Calculated properties

Calculations on Cr4ZnGaC2 (P-6m2, No. 187) with DFT-PBEsol yield a mean atomic volume of 10.7 Å³ per atom.
Calculations on LaScPd (P4/nmm, No. 129) with DFT (r2SCAN) yield a mean atomic volume of 25.3 Å³ per atom.
Calculations on orthorhombic lanthanum tantalate with DFT (r2SCAN) yield a mean atomic volume of 13.7 Å³ per atom. In the lab, LaTaO4 (Cmc21) shows a volume of 13.63 Å³/atom (diffraction).
With DFT (r2SCAN), we obtain for Bi2NiO6 (P42/mnm, No. 136) a mean atomic volume of 12.6 Å³ per atom.
Calculations on S (sulfur) (P3221, No. 154) with optB86b-vdW yield a mean atomic volume of 23.6 Å³ per atom. When S (Fddd) is measured, the volume is 25.52 Å³/atom (diffraction).
Calculations on Ag2HgSiSe2S2 (C2, No. 5) with r²SCAN+rVV10 yield a mean atomic volume of 23.6 Å³ per atom.
With DFT (r2SCAN), we obtain for HfTiN (Cmmm, No. 65) a mean atomic volume of 13.8 Å³ per atom.
Calculations on TaSn2 (Fddd, No. 70) with DFT (r2SCAN) yield a mean atomic volume of 22.4 Å³ per atom. In experiments on it, the volume is 22.04 Å³/atom (diffraction).
Calculations on Rb2OsO2F4 (C2/m) with rev-vdW-DF2 yield a mean atomic volume of 16.5 Å³ per atom.
Calculations on Ti2InN MAX phase with DFT (r2SCAN) yield a mean atomic volume of 14.4 Å³ per atom.
Calculations on KLaTe2 (R-3m, No. 166) with DFT (r2SCAN) yield a mean atomic volume of 39.3 Å³ per atom. Experimentally, it has a volume of 38.36 Å³/atom (diffraction).
With r²SCAN+rVV10, we obtain for Sc2NiAs (Amm2, No. 38) a mean atomic volume of 17.5 Å³ per atom.
With DFT (r2SCAN), we obtain for Mn6Co5Ge (Cmmm, No. 65) a mean atomic volume of 12.1 Å³ per atom.
Calculations on BiNbO4 (bismuth niobate) (Pnna, No. 52) with DFT (r2SCAN) yield a mean atomic volume of 14.0 Å³ per atom. In the lab, it shows a volume of 13.83 Å³/atom (diffraction).
With DFT (r2SCAN), we obtain for AgHg12 (Im-3, No. 204) a mean atomic volume of 25.2 Å³ per atom.
With DFT (r2SCAN), we obtain for Hf5N4 (P-3m1, No. 164) a mean atomic volume of 12.8 Å³ per atom.